formula	symmetry	functional	incompressibility [GPa]	measured
Co2Zn11	I-43m	DFT (r2SCAN)	115	-
hexagonal FeRh₃	P6̄m2, No. 187	DFT (r2SCAN)	239	-
rhombohedral ordered PbSe₀.₂₅S₀.₇₅	R3̄m, No. 166	DFT (r2SCAN)	56	-
orthorhombic silicon monotelluride	Cmc2₁, No. 36	DFT (r2SCAN)	21	-
rhombohedral CSeY₂	R3̄m, No. 166	DFT (r2SCAN)	103	-
trigonal Bi₂S₃Sn₂Te₂	P3̄m1, No. 164	r2SCAN+rVV10	37	-
orthorhombic CoMn₂	Imma, No. 74	DFT (r2SCAN)	123	-
antiperovskite rubidium auride oxide	Pm3̄m, No. 221	DFT (r2SCAN)	18	-
monoclinic Mo₃Na₂O₁₆Te₃	C2, No. 5	DFT (r2SCAN)	35	-
orthorhombic BaF₄Fe	Cmc2₁, No. 36	r2SCAN+U	59	-
monoclinic CaCuFeLaO₆	Pc, No. 7	DFT (r2SCAN)	170	-
NTi₂Zn MAX phase	-	DFT (r2SCAN)	153	-
tetragonal Cs₄I₅In	P4, No. 75	r2SCAN+rVV10	13	-
orthorhombic AlGa₂Mn₃	Cmmm, No. 65	DFT (r2SCAN)	101	-
rhombohedral ordered Hf₀.₈Ti₀.₂C	R3̄m, No. 166	DFT (r2SCAN)	246	-
trigonal As₂Cd₂Sr	P3̄m1, No. 164	r2SCAN+rVV10	55	-
tetragonal Cu₂F₈GdNa	I422, No. 97	r2SCAN+U	71	-
Cr23C6	Fm-3m	DFT-PBEsol	321	-
monoclinic MgO₅Zr₂	C2/c, No. 15	DFT (r2SCAN)	157	-
orthorhombic Al₅NiY	Cmcm, No. 63	DFT (r2SCAN)	81	-
TbMg2	P63/mmc	DFT (r2SCAN)	44	-
orthorhombic B₄Fe₃	Immm, No. 71	DFT (r2SCAN)	265	-
rhombohedral N₂TiZr₂	R3̄m, No. 166	DFT (r2SCAN)	194	-
monoclinic N₅OTi₆	C2/m, No. 12	DFT (r2SCAN)	277	-
orthorhombic iron monoboride	Cmcm, No. 63	DFT (r2SCAN)	256	FeB (Pnma): bulk modulus 248 GPa (powder, X-ray diffraction in a diamond anvil cell to 24 GPa)
monoclinic Hg₃Te₄Tl₂	C2/c, No. 15	r2SCAN+rVV10	25	-
monoclinic hexavanadium tridecaoxide	C2/m, No. 12	r2SCAN+U	177	-
hexagonal Fe₃GaMg₂	P6₃/mmc, No. 194	DFT (r2SCAN)	93	-
rhombohedral ordered Zr₀.₇₅Ti₀.₂₅Fe₂	R3m, No. 160	DFT (r2SCAN)	138	-
hexagonal CFKO₃Zn	P6̄c2, No. 188	r2SCAN+rVV10	66	-
rhombohedral O₂PdRh	R3̄m, No. 166	DFT (r2SCAN)	198	-
orthorhombic Cr₂O₆Pd	Pnnm, No. 58	r2SCAN+U	169	-